Computed values

1. NpAc3K3S8 (#166): HSE06 calculated bandgap energy 2.94 eV
2. Rb2GeBr2F4 (I4/mmm): HSE06 calculated bandgap energy 5.30 eV
3. monazite-type CaSO4 (P21/c): HSE06 calculated bandgap energy 8.21 eV
4. Pu2SrS4 (#63): HSE06 calculated bandgap energy 1.71 eV
5. Sc4BC4 (#123): r2SCAN calculated bandgap energy 0.00 eV
6. Cr5HfP3 (#11): r2SCAN calculated bandgap energy 0.00 eV
7. Bi9Sb (Cm): r2SCAN+rVV10 calculated bandgap energy 0.00 eV; vs experiment: Bi0.90Sb0.10 (alloy, R-3m): band gap = 0.02 eV (fit to thermopower against temperature)
8. AgCs2Br7 (#139): HSE06 calculated bandgap energy 0.47 eV